First-principles data

With r²SCAN, we obtain for Sc3YAlN5 (R3m, No. 160) a formation energy per atom of -1.89 eV per atom. With PBE+D3(BJ), we obtain for GaB2P3 (Cmc2_1, No. 36) (+2.4% biaxial strain in the (100) plane) (remark: doubtful: the gap is so narrow that the bands may be crossed or inverted) a calculated bandgap of 0.09 eV. With r²SCAN, we obtain for CaZnSi2O6 clinopyroxene (+1.5% shear strain between [100] and [010]) a ⟨dNN⟩ of 1.728 angstrom, a shortest center-to-vertex distance in the O coordination polyhedron of 1.590 angstrom and a distance from oxygen to the furthest atom in its first coordination sphere of 1.688 angstrom. Calculations on SnTiSi2O8 (Cmmm, No. 65) with GGA-PBEsol (remark: doubtful) yield a CBM effective mass of 1.62 mₑ. With r²SCAN, we obtain for cubic BaRuO3 a spin polarization near the Fermi level of -54.23 %. Calculations on In6PAs5 (P3m1) (+1.2% biaxial strain in the (0001) plane) with GGA-PBEsol (remark: without LO-TO splitting) yield a highest optical phonon frequency at Γ of 304 cm-1. Calculations on W6PtPd (P4/mmm, No. 123) with SevenNet-0 (machine-learned potential) yield a formation energy per atom of -0.04 eV per atom. With mBJ, we obtain for ScYSi2O7 (C2, No. 5) (remark: doubtful) a hole effective mass mh* harmonically averaged over directions of 3.008 mₑ. With PET-OMAD-S (machine-learned potential), we obtain for ordered Mo0.5W0.5S3 (P4mm, No. 99) (remark: doubtful: it relaxed to a cell whose proportions differ from the given one's by over 8%) an atomic volume of 28.4 Å³/atom. With r²SCAN, we obtain for InGa3Al2N6 (Cm, No. 8) an atomic volume of 11.7 Å³/atom. As measured, unstrained La2CoO4 (Cmce) has an ordered moment of 2.9 μB (for Co). With GGA-PBE, we obtain for tetragonal La2CoO4 (I4/mmm, No. 139) (-1% uniaxial strain along [100]) an average DOS within approximately ±0.2 eV of the Fermi level of 0.450 states/eV per atom, a spin polarization near the Fermi level of -66.25 % and a maximum site-projected spin moment of 1.754 μ_B. Calculations on TmSb (P6_3/mmc, No. 194) with GGA-PBEsol (remark: doubtful: the average over energy may be far from the value at the Fermi level itself, and can even change the other way) yield an average DOS within approximately ±0.2 eV of the Fermi level of 4.199 states/eV per atom. With LDA, we obtain for chalcopyrite MgSiN2 (-3.6% biaxial strain in the (001) plane) an atomic volume of 10.1 Å³/atom. In the lab, unstrained Na2SrGeS4 (trigonal) shows a band gap of 3.8 eV. Calculations on Na2SrGeS4 (I-42m, No. 121) (+3% uniaxial strain along [001]) with GW (G₀W₀@PBE) yield a calculated bandgap of 4.21 eV. With GLLB-SC, we obtain for CaPdBr6 (R-3, No. 148) (remark: doubtful) a CBM effective mass of 3.66 mₑ. Calculations on ZrTa5CN5 (P3m1, No. 156) with LDA yield an atomic volume of 10.6 Å³/atom. Experiment gives unstrained MnCoP (Pnma) a volume of 11.64 Å³/atom (diffraction). Calculations on MnCoP (Pnma, No. 62) (-1.5% biaxial strain in the (100) plane) with GGA-PBEsol yield an atomic volume of 10.7 Å³/atom. Calculations on NaLiCo2O4 (Pmm2) (-0.8% uniaxial strain along [001]) with GGA-PBEsol (remark: doubtful) yield an average DOS within approximately ±0.2 eV of the Fermi level of 0.389 states/eV per atom. In experiments on unstrained CaCl2 (Pnnm), the band gap is 10.5 eV (single crystal, XPS and quantum yield). Calculations on hydrophilite (CaCl2) (-2.4% biaxial strain in the (010) plane) with GGA-PBE yield a calculated minimum direct band gap of 5.415 eV. Calculations on EuGeN2 (P3m1) with r2SCAN+rVV10 yield a net magnetization of 1.67 Bohr magnetons per atom. Calculations on Cd2GeSiO6 (R3, No. 146) with r²SCAN yield a calculated bandgap of 2.73 eV. With GGA-PBE, we obtain for Zr3Si3N8 (C2) (remark: doubtful) a hole effective mass mh* harmonically averaged over directions of 1.417 mₑ. Calculations on TiTaNbSi3 (I4mm, No. 107) with r²SCAN yield a calculated bandgap of 0.00 eV. Calculations on ZrCr2N3 (P-3m1) with optB86b-vdW yield a net magnetization of 0.82 Bohr magnetons per atom. Calculations on orthorhombic PtSi (Pnma, No. 62) (+2% biaxial strain in the (001) plane) with PET-OMAD-S (machine-learned potential) yield a strain energy Es of 9.748 meV atom⁻¹ and a ⟨σ∥⟩ (tension positive) of 5.052 GPa. With HSEsol, we obtain for TiSi2C3 (P3m1, No. 156) a calculated bandgap of 1.95 eV. With MACE-MPA-0 (machine-learned potential), we obtain for PtRu5 (P-3m1, No. 164) (remark: without LO-TO splitting) a highest optical phonon frequency at Γ of 204 cm-1. In experiments on CsPbI3 (Pnma), the volume is 44.39 Å³/atom (293 K, diffraction). Calculations on cubic perovskite CsPbI3 with r²SCAN yield an atomic volume of 51.2 Å³/atom. As measured, unstrained LaCuO2 (R-3m) has a volume of 18.10 Å³/atom (diffraction). Calculations on delafossite LaCuO2 (R-3m, No. 166) (-1.5% biaxial strain in the (0001) plane) with GGA-PBE yield an atomic volume of 18.0 Å³/atom. Calculations on LaMnPS (P4/nmm) (at 4 GPa) with LDA yield a net magnetization of 0.38 Bohr magnetons per atom. With GGA-PBEsol, we obtain for CuRuCoNi (F-43m, No. 216) a formation energy per atom of 0.31 eV per atom. With PET-OMAD-S+D3(BJ) (machine-learned potential), we obtain for trigonal Te (+3.6% biaxial strain in the (0001) plane, other dimensions held) (remark: doubtful) a strain energy Es of 22.34 meV atom⁻¹ and a ⟨σ∥⟩ (tension positive) of 2.613 GPa.